Q: What does PBE+D3(BJ) give for Ga$_3$Se$_2$S (space group Cm, no. 8)?
A: The effective mass of electrons is 0.14 m_e.

Q: What does DFT-LDA give for a beta-Si$_3$N$_4$(0001) slab (thickness t = 5.9 Å) (remark: doubtful: it includes the strain energy of another functional's geometry)?
A: The specific surface energy is 2.95 J m-2.
In experiments on Si3N4 (phase not stated), the mean surface energy is 1.8 J/m² (clean powder).

Task: estimate the DFT (PBEsol) result for Ga2AlPAs2 (space group Cm).
Answer: computed min. direct gap 1.258 eV

Q: What does DFT-LDA give for a CoNi$_2$Si$_6$(10-10) slab (space group P-3m1, no. 164) (thickness t = 9.9 Å) (remark: doubtful)?
A: The N(E) within ~0.2 eV of E$_F$ is 0.341 states/eV per atom.

Task: estimate the DFT (PBE) result for ordered Zr$_{0.5}$Ti$_{0.5}$O$_2$ (space group I4$_1$/a, no. 88) (remark: doubtful: it includes the strain energy of another functional's geometry).
Answer: alloy formation enthalpy from the P42/nmc parent compounds ZrO$_2$ and TiO$_2$ -61.71 meV/atom

Task: estimate the DFT (PBE) result for a neutral H interstitial in TiNbAl6 (space group C2/m) (24-atom cell).
Answer: N(E) within ~0.4 eV of E$_F$ 0.256 states/eV per atom

Task: estimate the DFT (PBEsol) result for In2Al2AsSb3 (space group Pm).
Answer: E$_f$ -0.10 eV atom⁻¹

Task: estimate the DFT-LDA result for ordered In$_{0.5}$Ga$_{0.5}$Bi (space group P-4m2, no. 115) (remark: doubtful: the k-mesh, or the interpolation on it, may be too coarse).
Answer: N(E) within ~0.2 eV of E$_F$ 0.283 states/eV per atom

Q: What does LAK give for AlSb (space group F-43m, no. 216)?
A: The V/N is 30.8 Å^3/atom.
When it is measured, the volume is 28.86 Å³/atom (diffraction).

Q: What does r2SCAN meta-GGA give for a Mg$_5$ZnO$_6$(010) slab (space group Cmmm, no. 65) (thickness t = 19.0 Å)?
A: The valence band maximum below the vacuum level is 4.42 eV.

Q: What does DFT (PBE) give for CdSe (space group Fm-3m, no. 225)?
A: The K$_0$ is 61 GPa.
Experiment gives it a bulk modulus of 74 GPa (6-coordinate, high-pressure phase).

Q: What does DFT-LDA give for a ScCu$_2$InO$_4$(11-20) slab (space group P-3m1, no. 164) (thickness t = 4.8 Å)?
A: The computed min. direct gap is 0.605 eV.

Task: estimate the DFT (PBEsol) result for a thin (0001)-oriented layer of Ag (~7 Å thick, outermost Ag replaced by Ni).
Answer: magnetization M 0.44 μB/atom

Q: What does DFT (PBEsol) give for a Fe$_2$PtPd(110) slab (space group Pmmm, no. 47) (thickness t = 8.7 Å)?
A: The N(E) within ~0.2 eV of E$_F$ is 0.892 states/eV per atom and the electron spin polarization in an energy window around E$_F$ is -60.49 %.

Q: What does HSEsol give for the (10-10) surface of 4H-ZnS (space group P63mc) (16.7 Å film)?
A: The electron affinity is 3.68 eV.
In experiments on ZnS (phase not stated), the electron affinity is 3.9 eV (300 K).

Q: What does DFT (PBE) give for Mn incorporated on the Nb sublattice in TaNbRu$_5$Co (space group Immm, no. 71) (substitution level 1/4)?
A: The cell length a is 5.440 Å, the unit-cell parameter b is 5.448 Å, the cell parameter along the c axis is 7.675 Å, the average of the 12 shortest interatomic distances from the doping site is 2.642 Å and the relative variation of the volume per atom is -1.116 %.